PaI2Br [Imm2, No. 44]
functional: r2SCAN+rVV10
cell volume per atom: 37.5 Å³/atom

Sc2Mg2PtCuZn2 [P-4m2, No. 115]
functional: r2SCAN
cell volume per atom: 16.9 Å³/atom

RbHoSe4 [P4/nbm, No. 125]
functional: r2SCAN+rVV10
cell volume per atom: 27.4 Å³/atom

C8H6N2 [P212121]
functional: r2SCAN+rVV10
cell volume per atom: 9.4 Å³/atom

cerium pyrosilicate [P21/c, No. 14]
functional: r2SCAN+U
cell volume per atom: 14.1 Å³/atom
measured: volume = 14.09 Å³/atom (298 K, diffraction)

CaIr3Sn7 [R-3c, No. 167]
functional: r2SCAN
cell volume per atom: 21.4 Å³/atom

CrFeB [C2/m, No. 12]
functional: r2SCAN
cell volume per atom: 9.4 Å³/atom

KTlTaBr6 [P-31c]
functional: r2SCAN+rVV10
cell volume per atom: 35.1 Å³/atom

Ca8Bi5At [I-4, No. 82]
functional: r2SCAN+rVV10
cell volume per atom: 32.2 Å³/atom

BaCuSiTe3 [Pc, No. 7]
functional: r2SCAN+rVV10
cell volume per atom: 31.0 Å³/atom

Co2Cu [P-3m1, No. 164]
functional: r2SCAN
cell volume per atom: 11.0 Å³/atom

Tl5GaS4 [Pmmn]
functional: r2SCAN+rVV10
cell volume per atom: 28.9 Å³/atom

Ta4W2Ga3C3 [C2/c, No. 15]
functional: r2SCAN
cell volume per atom: 13.8 Å³/atom

BaBe2CdH8 [P-3m1]
functional: r2SCAN
cell volume per atom: 12.6 Å³/atom

C8H2Mn2O6 [R-3, No. 148]
functional: r2SCAN+rVV10
cell volume per atom: 25.7 Å³/atom

Rb2NaBiCl6 [P21/c]
functional: r2SCAN+rVV10
cell volume per atom: 29.7 Å³/atom

Ca2NiRh3 [R-3m]
functional: r2SCAN
cell volume per atom: 16.9 Å³/atom

LaHfSn3 [P63/mmc, No. 194]
functional: r2SCAN
cell volume per atom: 27.2 Å³/atom

Li3LuAs2 [P-3m1]
functional: r2SCAN
cell volume per atom: 16.8 Å³/atom

HfFeRh4Zn2 [P4/mmm]
functional: r2SCAN
cell volume per atom: 14.2 Å³/atom

Rb2BaAs2O6 [C2/m, No. 12]
functional: r2SCAN
cell volume per atom: 19.8 Å³/atom

NiCr2TiO6 [R3, No. 146]
functional: r2SCAN+U
cell volume per atom: 9.9 Å³/atom

LaEuCoH6 [F-43m, No. 216]
functional: r2SCAN
cell volume per atom: 10.8 Å³/atom

LiPbSeI [R3m, No. 160]
functional: r2SCAN+rVV10
cell volume per atom: 28.3 Å³/atom